We ran HSE06 on Mg5SiSb2 (space group R-3m, #166) and found that its computed band gap is 0.6 eV. When Pd12P2H5 (space group Pmm2, #25) is calculated with r2SCAN, the volume is 12 Å³ per atom. We ran r2SCAN on NaLi5Zn3Se3S3 (space group P31m, #157) and found that its density is 3.50 g/cm³, its energy above competing phases is 18 meV/atom and its cohesive energy is 3.21 eV/atom. When MoTe2 (space group R-3m, #166) (temperature: 300) is calculated with r²SCAN+rVV10, the lattice thermal conductivity in its best direction at 300 K by the Boltzmann equation in r2SCAN is 26.06 W/(m K), the mean lattice thermal conductivity with one isotope of each element at 300 K by the Boltzmann equation in r2SCAN is 18.94 W/(m K), the share of the heat-carrying phonons' scattering that is by four-phonon collisions at 300 K by the Boltzmann equation in r2SCAN is 3.6 %, the free path beyond which half of the heat is carried at 300 K by the Boltzmann equation in r2SCAN is 90.2 nm, the lattice thermal conductivity along a at 300 K by the Boltzmann equation in r2SCAN is 26.06 W/(m K) and the lattice thermal conductivity along b at 300 K by the Boltzmann equation in r2SCAN is 26.06 W/(m K). Measurements on MoTe2 (P63/mmc) find a thermal conductivity of 19 W/(m K) (single crystal, in the basal plane, 300 K, beam-offset TDTR). When HfTiV4 (space group F-43m) is calculated with r2SCAN, the density is 7.42 g/cm³, the energy above competing phases is 82 meV/atom and the cohesive energy is 4.88 eV/atom. When Zr2MoTc3 (space group P63/mmc) (spin-orbit: if heavy) is calculated with anisotropic Eliashberg theory in r²SCAN, the superconducting temperature by anisotropic Eliashberg theory in r2SCAN, with any correction for spin-orbit coupling is 19.2 K. When BaAlGe (space group P63/mmc, #194) is calculated with isotropic Eliashberg theory in PBEsol, the superconducting temperature by isotropic Eliashberg theory is 6.3 K. When BaAlGe (P-6m2) is measured, the superconducting temperature is 6.3 K (by magnetic susceptibility, on a pressed powder). We ran Slack's formula on r²SCAN's elastic constants on HfSiO4 (space group I41/amd, #141) and found that its lattice thermal conductivity at 300 K by Slack's formula is 14.5 W/(m K). Measurements on it find a thermal conductivity of 13.3 W/(m K) (polycrystal, 97.6% dense, 303 K, laser flash and hot disk). We ran r²SCANh on PbBiZrNbO7 (space group P41, #76) and found that its volume is 14 Å³ per atom. We ran r2SCAN on Sr8Ni7H24 (space group Pm-3m, #221) and found that its volume is 10 Å³ per atom. When Sc2Mg6N (space group R-3m, #166) is calculated with r2SCAN, the density is 2.26 g/cm³, the energy above competing phases is 26 meV/atom, the cohesive energy is 3.04 eV/atom and the states at Fermi level is 0.41 per eV per atom. When the (010) facet of NaCuMgSiS4 (space group Pc, #7) is calculated with r2SCAN, the ionization energy is 5.5 eV. We ran r2SCAN on the (221) facet of PdCu3Al8 (space group Pm-3m, #221) and found that its surface energy is 1.5 J/m². When the (100) facet of OsPS (space group P21/c, #14) is calculated with r²SCAN+rVV10, the surface energy is 1.6 J/m². When Na2InSbS4 (space group R-3m, #166) is calculated with r²SCANh, the magnetic moment is 0.0 μB per atom. We ran r²SCAN with independent particles and HSE06's gap on TaW5ReS22 (space group P1, #1) and found that its spread of the onset of absorption between polarisations is 0.36 eV, its electronic permittivity by independent particles is 8.29, its limiting solar efficiency of a film 500 nm thick is 11.9 % and its absorption coefficient at 589 nm is 0.00 per μm.